Calculations on CeO [#160] (at 6 gigapascals) with PBE+D3(BJ) (remark: not the ground state) yield a net moment of 0.07 μB/atom.
Experiment gives unstrained Bi2EuMg2 (trigonal CaAl2Si2-type, P-3m1) a saturation moment per atom of 1.36 μB (single crystal, 2 K, SQUID magnetometry). With DFT (LDA), we obtain for Bi₂EuMg₂ [#164] ((0001) in-plane biaxial strain of +2.4%, no out-of-plane cell relaxation) a net moment of 1.40 μB/atom.
Calculations on Mn2HfCrO6 [Pmm2] with PBE+U yield a net moment of 0.00 μB/atom.
With DFT (LDA), we obtain for CrCuSeTe [#156] (uniaxial [0001] strain of +0.8%) a net moment of 0.76 μB/atom.
Calculations on KMnB3O6 [P-1] with DFT-r2SCAN yield a net moment of 0.00 μB/atom.
Calculations on B₃MnO₇Sr [#67] with PBE+U yield a net moment of 0.33 μB/atom.
Calculations on MnN₂V [#166] (uniaxial [11-20] strain of -2%) with DFT-PBE yield a net moment of 0.82 μB/atom.
Calculations on Cr₂Ge₆Ti [#21] with DFT-PBEsol yield a net moment of 0.22 μB/atom.
Measurements on LaMn2Si2 (I4/mmm) find a net moment of 0.688 μB/atom (give or take 0.08, the ferromagnetic component of a canted order, at 3 K, by neutron diffraction, on a powder). Calculations on LaMn₂Si₂ [#139] (uniaxial [110] strain of +1.5%) with DFT-PBE yield a net moment of 0.72 μB/atom.
Calculations on BaCsO₃V [#64] with PBE+U yield a net moment of 0.00 μB/atom.
Calculations on HfMn6Sn6 [P6/mmm] (spins alternating (10-11) planes) with DFT-PBE yield a net moment of 0.00 μB/atom.
With PBE+U, we obtain for CuZnGe2O6 [R3] (remark: doubtful) a net moment of 0.10 μB/atom.
With SCAN, we obtain for VPtTe4 [P-3m1] a net moment of 0.29 μB/atom.
With DFT-r2SCAN, we obtain for MoTe₄Ti [#123] (+1.5% biaxial strain parallel to (001)) a net moment of 0.52 μB/atom.
Calculations on Co₂Fe₃Ni [#123] (ε = +3% along [001], all other strain components zero) with DFT (LDA) yield a net moment of 1.98 μB/atom.
Calculations on Pb2FeNbO6 [P4/mmm] with HSEsol yield a net moment of 0.50 μB/atom.
Experiment gives NiPt (disordered, Fm-3m) a saturation moment per atom of 0.25 μB (disordered, vibrating sample magnetometer). With RPBE, we obtain for L10 NiPt [#123] (ferromagnetic (110) planes stacked antiferromagnetically) a net moment of 0.00 μB/atom.
With DFT (LDA), we obtain for Fe₂Ni [#225] a net moment of 2.06 μB/atom.
Calculations on a 2D form of BiTe₃V with r²SCAN+D3(BJ) yield a net moment of 0.40 μB/atom.
With DFT-r2SCAN, we obtain for Cs₃FeO₃ [#14] a net moment of 0.00 μB/atom.
Calculations on CoRh [#166] with vdW-DF-cx yield a net moment of 1.11 μB/atom.
Calculations on perovskite F₃MnRb [#221] (-3% biaxial strain parallel to (001)) with DFT-PBEsol yield a net moment of 0.00 μB/atom.
With DFT-PBEsol, we obtain for Ir3Co [Cmmm] (+0.75% biaxial strain in the (001) plane) a net moment of 0.00 μB/atom.
Calculations on AgCoMo₆ [#200] (-0.8% biaxial strain parallel to (001)) with DFT-PBEsol yield a net moment of 0.13 μB/atom.